Computed values

crystal & symmetry & case & method & remark & RI & double refraction & measured \\
\hline
copper cadmium titanium oxide Cu$_{3}$CdTi$_{4}$O$_{12}$ & Im-3, cubic & at the r²SCAN equilibrium geometry & HSE & on the structure from r²SCAN, of the electrons alone, at long wavelengths & 2.45 & 0.000 & - \\
KTiO(AsO$_{4}$) & Pna2$_{1}$, orthorhombic & - & RPBE & of the electrons alone, at long wavelengths & 1.90 & 0.0827 & size of the birefringence 0.0863 (at 1064 nm) \\